Calculated properties

We ran PET-OMAD-S (machine-learned potential) on tetragonal ordered Mg$_{0.5}$Zn$_{0.5}$O [P4/mmm] and found that its V/N is 9.5 A^3/atom.
We ran GGA-PBEsol on rhombohedral HfSiC$_2$ [R3m] and found that its V/N is 13.0 A^3/atom.
We ran GGA-PBEsol on orthorhombic TaMo$_2$ [Fmmm] and found that its V/N is 16.0 A^3/atom.
When w-BN [P63mc] (+1.6% biaxial strain in the (11-20) plane) is calculated with GGA-PBEsol, the V/N is 6.1 A^3/atom. As measured, unstrained BN (F-43m) has a volume of 5.91 Å³/atom (diffraction).
When tetragonal SrPbW$_2$O$_8$ [I-4] is calculated with PET-OMAD-S (machine-learned potential), the V/N is 14.6 A^3/atom.
We ran BLYP on H-phase Ti$_2$AlN (biaxial ε$_∥$ = -1%, (0001) plane) and found that its V/N is 13.6 A^3/atom.
When Nb (biaxial ε$_∥$ = +1.5%, (001) plane) is calculated with GGA-PBEsol, the V/N is 17.8 A^3/atom. Experimentally, unstrained Nb (Im-3m) has a volume of 18.56 Å³/atom (diffraction).
When hcp Ca (relaxed from hcp) is calculated with r²SCAN, the V/N is 43.4 A^3/atom. Measurements on Ca (Fm-3m) find a volume of 43.34 Å³/atom (diffraction).
We ran PET-OMat-S (machine-learned potential) on tetragonal TiTaCu$_2$ [P4/mmm] and found that its V/N is 14.7 A^3/atom.
When cubic NaSbF$_6$ [Fm-3m] is calculated with r²SCAN, the V/N is 17.7 A^3/atom. Measurements on NaSbF6 (Fm-3m) find a volume of 17.13 Å³/atom (diffraction).
We ran GGA-PBEsol on cubic Si$_4$Ge$_3$C [P-43m] and found that its V/N is 18.1 A^3/atom.
When CuPt-ordered In$_{0.5}$Al$_{0.5}$P [R3m] is calculated with TPSS, the V/N is 23.3 A^3/atom.
We ran r²SCAN on Hf2Au [I4/mmm] and found that its V/N is 20.3 A^3/atom. Experiment gives it a volume of 20.19 Å³/atom (diffraction).
We ran GFN1-xTB (tight binding) on α-Ga$_2$O$_3$ [R-3c] (at 12 gigapascals) and found that its V/N is 9.7 A^3/atom. As measured, Ga2O3 (C2/m) at ambient pressure has a volume of 10.44 Å³/atom (273 K, diffraction).
We ran GGA-PBEsol on C15 TaV2 [Fd-3m] and found that its V/N is 14.6 A^3/atom. When it is measured, the volume is 15.29 Å³/atom (diffraction).
We ran LDA on beta-LiAl [Fd-3m] (at 5 GPa) and found that its V/N is 14.2 A^3/atom.
We ran GGA-PBEsol on Heusler YCu2In [Fm-3m] and found that its V/N is 17.5 A^3/atom. Experiment gives YCu2In (Fm-3m) a volume of 17.98 Å³/atom (diffraction).
When V$_2$AlC MAX phase (at 9 gigapascals) is calculated with GGA-PBEsol, the V/N is 11.2 A^3/atom.
We ran MACE-MPA-0 (machine-learned potential) on VSb2 [I4/mcm] and found that its V/N is 20.3 A^3/atom. Experimentally, it has a volume of 20.18 Å³/atom (293 K, diffraction).
When half-Heusler ScNiSb ([001] axis strained uniaxially by -2.4%) is calculated with LDA, the V/N is 17.5 A^3/atom.
When tetragonal HfRhCoAl [P4mm] is calculated with r²SCAN, the V/N is 14.4 A^3/atom.
We ran PET-OMAD-S (machine-learned potential) on rhombohedral Sr$_2$NCl [R-3m] and found that its V/N is 22.3 A^3/atom. In the lab, it shows a volume of 22.81 Å³/atom (diffraction).
We ran GGA-PBE on MoP [P-6m2] (at 8 GPa) and found that its V/N is 14.1 A^3/atom. Experimentally, MoP (P-6m2) at ambient pressure has a volume of 14.35 Å³/atom (diffraction).
When TaWMoP3 [P-6] is calculated with GGA-PBE, the V/N is 15.0 A^3/atom.